Calculated properties

Task: estimate the PBEsol result for Zr<sub>2</sub>NbMoC<sub>3</sub> (R3m, #160) (remark: without LO-TO splitting).
Answer: highest phonon wavenumber at q = 0 (without LO–TO splitting) 663 cm-1

As measured, GaTe (C2/m) has a highest zone-centre phonon of 284 cm⁻¹ (Raman scattering).
Q: What does PBEsol give for rock-salt GaTe (remark: without LO-TO splitting)?
A: The highest phonon wavenumber at q = 0 (without LO–TO splitting) is 90 cm-1.

Q: What does PBEsol give for V2Sn (I4/mmm) (+1% biaxial strain in the (100) plane) (remark: without LO-TO splitting)?
A: The highest phonon wavenumber at q = 0 (without LO–TO splitting) is 283 cm-1.

Task: estimate the rev-vdW-DF2 result for HfSn2O6 (P-31m) (remark: without LO-TO splitting).
Answer: highest phonon wavenumber at q = 0 (without LO–TO splitting) 708 cm-1